GW (G₀W₀@PBE) gives ScGaAl2N4 (space group P-42m) a calculated smallest direct gap of 4.602 eV.
PBE+D3 predicts that AlBNSb (space group P-6m2) has a volume of 19.5 Å³ per atom.
PBE gives PdNiSi (space group P-62m) (biaxially strained by +1% in the (11-20) plane) a volume of 12.9 Å³ per atom.
PBEsol gives α′-Ag3In (space group Pm-3m) (biaxially strained by +0.5% in the (110) plane) a volume of 17.8 Å³ per atom. When unstrained Ag3In (Pm-3m) is measured, the volume is 17.79 Å³/atom (diffraction).
TPSS predicts that Zn4S2SeTe (space group Pmm2) (biaxially strained by -2% in the (010) plane) has a mean electron mass of 0.14 electron masses.
r²SCAN predicts that ZrW (space group Cmmm) (in the ZrTa lattice) has a density of states within about 0.2 eV of the Fermi level of 1.318 states/eV per atom, a mean Fermi velocity of 4.677 10⁵ m/s, a shear modulus (Hill average) of 39.56 GPa, a Young's modulus (Hill average) of 107.3 GPa, a Poisson's ratio (Hill average) of 0.357 and a longitudinal speed of sound in a polycrystal of 3.955 km/s.
PBE predicts that 8H-silicon carbide (space group P63mc) (uniaxial strain ε = +1.6% along [1-100]) has a mean electron mass of 0.38 electron masses. In experiments on unstrained SiC (α, P63mc), the electron mass is 0.6 m_e (averaged effective mass).
PET-OMat-S (machine-learned potential) predicts that cubic barium titanate (+1.6% biaxial (001) strain at constant perpendicular cell length) has an energy relative to the unstrained cell of 7.485 meV/atom and a mean in-plane stress, positive in tension of 5.474 GPa.
PET-OMat-S (machine-learned potential) gives Al8P3As5 (space group Pm) (uniaxial strain ε = -3.6% along [001]) an energy relative to the unstrained cell of 11.76 meV/atom and a uniaxial stress, positive in tension of -4.629 GPa.
AM05 predicts that B4As3Sb (space group Cm) (biaxially strained by -1% in the (001) plane) has an energy relative to the unstrained cell of 2.626 meV/atom and a mean in-plane stress, positive in tension of -3.102 GPa.
r²SCAN predicts that Co5Ni2SiGe3 (space group P-6m2) (under 6 GPa) has a density of states within about 0.4 eV of the Fermi level of 0.647 states/eV per atom, a spin polarisation near the Fermi level of -29.80 % and a largest spin moment on one atom of 1.283 μB.
PBEsol gives SnSiO4 (space group Cmmm) (in the SnGeO4 lattice) a shear modulus (Hill average) of 103.5 GPa, a Young's modulus (Hill average) of 255.7 GPa, a Poisson's ratio (Hill average) of 0.234, a longitudinal speed of sound in a polycrystal of 7.433 km/s and a transverse speed of sound in a polycrystal of 4.377 km/s.
LDA gives InAl2As2Sb (space group Imm2) (remark: doubtful) a hole mass (harmonic mean over directions) of 0.405 m_e.
r²SCAN gives Pb2ZrSnO6 (space group Amm2) (biaxially strained by -1% in the (100) plane) a lattice constant a of 8.257 Å, a lattice constant b of 5.797 Å, a lattice constant c of 5.879 Å, a density of 8.501 g/cm³, a mean distance to the nearest neighbour of 2.102 Å and a shortest distance from O to its first shell of neighbours of 2.007 Å.
PBE gives tetragonal WO3 (space group P4/ncc) a volume of 14.2 Å³ per atom. When it is measured, the volume is 13.74 Å³/atom (diffraction).
HSEsol gives tetragonal lanthanum oxychloride (space group P4/nmm) a calculated smallest direct gap of 5.671 eV.
HSE06@PBE predicts that InGa3O6 (space group Cm) (+1% biaxial (010) strain at constant perpendicular cell length) has a calculated band gap of 3.15 eV. As measured, In0.5Ga1.5O3 (alloy, monoclinic beta-Ga2O3 type (dominant), C2/m) has a band gap of 4.55 eV (film).
MACE-MPA-0 (machine-learned potential) predicts that CuZnO2 (space group R3m) has a lowest optical phonon at the zone centre (negative if imaginary) of 69.00 cm⁻¹.
PBE gives PtAg3 (space group Pm-3m) (+1.5% biaxial strain in the (001) plane) a density of states within about 0.2 eV of the Fermi level of 0.321 states/eV per atom and a mean Fermi velocity of 8.809 10⁵ m/s.
HSE03 gives Pb2ZrTiO6 (space group Pmm2) (+0.5% biaxial strain in the (001) plane) a calculated band gap of 3.37 eV.
PBEsol gives NbMoN2 (space group P-3m1) (at 5 GPa) a density of states within about 0.2 eV of the Fermi level of 0.346 states/eV per atom.
PET-MAD-S 1.6 (machine-learned potential) gives Ga3NPAs (space group P3m1) a volume of 18.0 Å³ per atom.
MACE-MPA-0+D3(BJ) (machine-learned potential) predicts that Sr2HfTiO6 (space group Amm2) (-1.6% biaxial strain in the (001) plane) has an energy relative to the unstrained cell of 7.000 meV/atom and a mean in-plane stress, positive in tension of -5.452 GPa.
PBE predicts that Mo4Cr2CN5 (space group P3m1) (remark: doubtful: it includes the strain energy of another functional's geometry) has an energy of formation of -0.39 eV per atom.
BLYP predicts that ZrSi3O8 (space group P3m1) has a calculated band gap of 4.56 eV.
PBEsol gives TiVO4 (space group Pc) a lattice constant a of 5.414 Å, a lattice constant b of 4.561 Å, a lattice constant c of 5.399 Å, a density of 4.480 g/cm³, a mean distance to the nearest neighbour of 1.854 Å and a β of the conventional cell of 115.1 °.
PBE gives zinc-blende niobium nitride (remark: doubtful: it includes the strain energy of another functional's geometry) an energy relative to the rocksalt structure of 240.3 meV/atom.
PBE+U predicts that CaFeCoO4 (space group Pmmn) has a net moment of 0.00 μB per atom.
PBEsol gives Zr4Ta4SiCN4 (space group C222) a density of 10.22 g/cm³, a mean distance to the nearest neighbour of 2.177 Å, a lattice constant a of 6.552 Å, a lattice constant b of 8.911 Å, a lattice constant c of 6.596 Å and a mean distance from the Zr site to its 5 nearest neighbours of 2.294 Å.
r²SCAN gives AgAuNi2O4 (space group P63/mmc) a net moment of 0.25 μB per atom.
vdW-DF-C09 predicts that rutile magnesium fluoride (uniaxial strain ε = +1.6% along [110]) has a hole mass (harmonic mean over directions) of 3.073 m_e, an energy relative to the unstrained cell of 1.661 meV/atom and a uniaxial stress, positive in tension of 2.901 GPa.
PBEsol gives PdZnP4 (space group Pc) an energy of formation of -0.25 eV per atom.